Cs3AuGe4 (space group No. 59) by PET-OMAD-S (machine-learned potential) -> volume 35.0 Å³ per atom [experiment: volume = 35.69 Å³/atom (diffraction)]
Au5Sn (space group No. 10) by HSE06 hybrid DFT (remark: doubtful) -> elastic Debye temperature 116.0 K
Ta5VPt2 (space group No. 115), ferromagnetic configuration by HSE06 hybrid DFT -> net moment 0.14 μB per atom
Ca5Au4Al (space group No. 123) by DFT (PBEsol) -> theoretical band gap 0.00 eV
Li2BaGeS3Se (space group No. 8) by PET-OMat-S (machine-learned potential) -> lowest optical phonon at the zone centre (negative if imaginary) 76.82 cm⁻¹
C12H12Te4 (space group No. 12), external pressure of 4.5 GPa by HSEsol -> theoretical smallest direct gap 0.774 eV
manganese selenide (space group No. 194), FM configuration by r2SCAN meta-GGA (remark: doubtful: it relaxed to a cell whose proportions differ from the given one's by over 8%) -> largest spin moment on one atom 4.517 μB
PbGe2SSe2 (space group P3m1) by DFT (PBEsol) -> density 6.559 g/cm³, mean distance to the nearest neighbour 2.755 Å, lattice constant a 3.987 Å, lattice constant c 19.96 Å, mean distance from the Pb site to its 6 nearest neighbours 3.005 Å
La4VP2Se (space group No. 10) by HSE06 hybrid DFT (remark: not the ground state) -> longitudinal speed of sound in a polycrystal 4.272 km/s, transverse speed of sound in a polycrystal 2.312 km/s, elastic Debye temperature 250.9 K
SbSBr (space group P3m1) by DFT-LDA -> volume 26.2 Å³ per atom [experiment: SbSBr (Pnma): volume = 26.01 Å³/atom (diffraction)]
ThPb (space group Pm-3m) by PET-OMat-S (machine-learned potential) -> volume 30.7 Å³ per atom [experiment: ThPb (I41/amd): volume = 29.15 Å³/atom (diffraction)]
TiRuSb2O8 (space group No. 38) by r2SCAN meta-GGA -> energy of formation -1.64 eV per atom
FeGa (space group Pm-3m), on the lattice of AgGa by rev-vdW-DF2 -> density of states within about 0.2 eV of the Fermi level 1.581 states/eV per atom, mean Fermi velocity 2.611 10⁵ m/s, spin polarisation near the Fermi level -73.94 %, largest spin moment on one atom 2.645 μB
CaLa2MnO6 (space group No. 148) by DFT (PBEsol) -> volume 12.8 Å³ per atom
TiRu3Al5 (space group No. 44), external pressure of 10 GPa by SCAN -> density of states within about 0.2 eV of the Fermi level 0.384 states/eV per atom
BeCd2SeTe2 (space group No. 44) by mBJ (remark: doubtful) -> hole mass (harmonic mean over directions) 0.708 m_e
Mg2SiTe4 (space group No. 121) by RS-DDH -> theoretical smallest direct gap 2.940 eV
PbCd4Se5 (space group No. 44), uniaxial strain ∥ [001]: -1.5% by DFT (PBEsol) -> mean electron mass 0.59 electron masses
SnSSe (space group No. 186) by DFT-LDA (remark: doubtful: it relaxed to a cell whose proportions differ from the given one's by over 8%) -> elastic constant C44 20.97 GPa, Poisson's ratio (Hill average) 0.268
NbPtIn (space group No. 189) by r2SCAN meta-GGA -> volume 17.9 Å³ per atom
KZrS2 (space group No. 166) by DFT-LDA -> elastic constant C13 42.43 GPa, elastic constant C33 117.0 GPa, elastic constant C44 48.83 GPa, Poisson's ratio (Hill average) 0.243, longitudinal speed of sound in a polycrystal 5.705 km/s, transverse speed of sound in a polycrystal 3.322 km/s
Y2IrPd3 (space group R-3m) by HSE06 hybrid DFT -> density of states within about 0.2 eV of the Fermi level 0.594 states/eV per atom
Mg2Cd6S5Se3 (space group No. 156) by r2SCAN meta-GGA -> mean electron mass 0.17 electron masses
oxygen (space group No. 136) by DFT-LDA -> net moment 1.00 μB per atom